cubic Si₁₁As₄ (space group F4̄3m) by DFT-HSE06 -> calculated least direct gap 1.19 eV
rhombohedral ZnGaSbTe (space group R3m) by DFT-HSE06 -> calculated least direct gap 1.17 eV, density 5.50 g/cm³
monoclinic Ti₂MnNi₃Sb₃ (space group C2) by DFT-r2SCAN -> bulk modulus 128 GPa
trigonal MgCd₂P₂ (space group P3̄m1) by DFT-r2SCAN -> electronic permittivity by r2SCAN 11.92
MgAu2O4 (space group C2/c) by DFT-r2SCAN -> calculated least direct gap 1.75 eV
cubic Ga₄SbSi₃P₃N₁₂ (space group P4̄3n) by DFT-r2SCAN -> formation energy -0.84 eV per atom
orthorhombic RbInI₂ (space group Pnma) by HSE06+D3 -> calculated band gap 1.34 eV
monoclinic FeSbO₂F₂ (space group C2/c) by r2SCAN+U -> volume 13.3 Å³ per atom; vs observed: volume = 13.15 Å³/atom (293 K, diffraction)
cubic CsBaIn₂P₃O₁₂ (space group P2₁3), temperature: 300 by Boltzmann equation in PET-MAD, on a structure that the potential relaxed and DFT didn't -> mean lattice thermal conductivity at 300 K by the Boltzmann equation in a learned potential 0.93 W/(m K), lattice thermal conductivity in its best direction at 300 K by the Boltzmann equation in a learned potential 0.93 W/(m K), lattice thermal conductivity in its worst direction at 300 K by the Boltzmann equation in a learned potential 0.93 W/(m K), ratio of the best direction's lattice thermal conductivity to the worst's at 300 K by the Boltzmann equation in a learned potential 1.00, mean lattice thermal conductivity with one isotope of each element at 300 K by the Boltzmann equation in a learned potential 0.93 W/(m K), mean width of the phonons, as a share of their frequency, at 300 K by the Boltzmann equation in a learned potential 5.28 %
cubic Cu₃WO₆ (space group Ia3̄) by r2SCAN+U -> shear modulus 72 GPa, Young's modulus 190 GPa
trigonal Sr₃LaAgMn₂O₉ (space group P321) by DFT-r2SCAN -> density 6.00 g/cm³, energy above competing phases 31 meV/atom, cohesive energy 5.37 eV/atom
trigonal Ca₃Mg₂Al₄Si₄P₂ (space group P3̄m1) by DFT-r2SCAN -> density 2.35 g/cm³, energy above competing phases 3 meV/atom, cohesive energy 3.91 eV/atom, states at Fermi level 0.05 per eV per atom
rhombohedral DyGaO₃ (space group R3m) by DFT-HSE06 (remark: 4f levels left out) -> calculated least direct gap 4.67 eV, calculated band gap with spin-orbit coupling 4.53 eV
cubic CaNbPd₆ (space group Fm3̄m) by DFT-PBEsol -> formation energy -0.51 eV per atom
orthorhombic Ba₂BiAlTe₃Se₂ (space group Cmc2₁) by r2SCAN with the gap of HSE06, with independent particles -> film's extinction coefficient k at 248 nm 1.63, film's refractive index n at 248 nm 2.30
orthorhombic LiIn₃AlP₃TeS (001) (space group Imm2) by r2SCAN+rVV10 (remark: may be polar) -> surface energy 0.79 J/m²